Computed values

[PBEsol] CaGe4O9 in #5, biaxial ε_∥ = +0.5%, (010) plane: V/N = 12.1 Å³ per atom
[r2SCAN] hexagonal FeGe, -1.2% strain applied along the [1-100] axis: wavenumber of the lowest-lying optical phonon at the Brillouin zone centre (negative if imaginary) = 112.7 1/cm
[r2SCAN] SnGe3O8 in Cmmm (remark: without LO-TO splitting): top zone-centre optical mode = 839 1/cm
[r2SCAN] MgZnS2 in #122: V/N = 21.1 Å³ per atom
[r2SCAN] HfZrTiTeSe5 in #1 (remark: doubtful: it includes the strain energy of another functional's geometry): heat of formation = -1.37 eV per atom
[PBE0] FeSi2 in #136: V/N = 14.2 Å³ per atom [observed: FeSi2 (P4/mmm): volume = 12.88 Å³/atom (diffraction)]
[HSE06] MgNi3S4 in #215, in the MnNi3S4 lattice: density of states N(E) averaged over approximately E_F ± 0.2 eV = 0.548 states/eV per atom
[PBEsol] AuCoP in #216: magnetic moment per atom = 0.38 μ_B/atom
[HSE03] TiNb5 in #65, pressurized to 5 GPa: V/N = 17.2 Å³ per atom
[PBEsol] ZrRu2Ge in #225: highest Γ-point phonon frequency of the simulation cell = 254.8 1/cm
[BEEF-vdW] LiIrSe2 in #166: directionally averaged hole effective mass (harmonic mean) = 1.051 m0, G_VRH = 25.11 GPa, VRH Young's modulus = 65.91 GPa, C11 = 139.5 GPa, C12 = 55.44 GPa
[MS-B86bl] V3AuCu in #107: V/N = 13.7 Å³ per atom
[HSE06] CaMgAu2 in P4/mmm, +3.6% shear strain between [100] and [001]: wavenumber of the lowest-lying optical phonon at the Brillouin zone centre (negative if imaginary) = 57.83 1/cm
[r2SCAN+rVV10+SOC] Hf2TiTe6 in #164: density of states N(E) averaged over approximately E_F ± 0.2 eV = 0.312 states/eV per atom
[r2SCAN] SrGeP2 in #122: effective mass of electrons = 0.39 m0
[r2SCAN+SOC] WMoRuPt in Pmmm, on the lattice of NbMoRuPt: density of states N(E) averaged over approximately E_F ± 0.2 eV = 0.546 states/eV per atom, average v_F = 5.780 10⁵ m/s
[optB88-vdW] Li2ZnGeS2Se2 in C2: V/N = 21.8 Å³ per atom
[PBEsol] Pb3SnSeTe3 in #123: C44 = 15.48 GPa, ν_VRH = 0.246, longitudinal sound speed in the polycrystalline material = 3.275 km s⁻¹, isotropic aggregate V_S = 1.900 km s⁻¹, Debye temperature from elastic constants = 198.4 K
[LDA (VWN)] InNiBi in #216: density of states N(E) averaged over approximately E_F ± 0.2 eV = 0.436 states/eV per atom, average v_F = 7.644 10⁵ m/s
[rVV10] Mo3SnS6Se2 in #156 (remark: without LO-TO splitting): top zone-centre optical mode = 414 1/cm
[r2SCAN+D3(BJ)-ATM] Ca2ThS4 in #65: V/N = 27.0 Å³ per atom
[PBEsol] K2Zn2PAs in P-6m2: calculated VBM–CBM gap = 0.55 eV
[r2SCAN] Zr6PtSb2 in P-62m: calculated VBM–CBM gap = 0.00 eV
[HSE06] NbAu3 in #123: C13 = 144.6 GPa, C33 = 208.2 GPa, C44 = 65.19 GPa, ν_VRH = 0.373, longitudinal sound speed in the polycrystalline material = 3.726 km s⁻¹, isotropic aggregate V_S = 1.678 km s⁻¹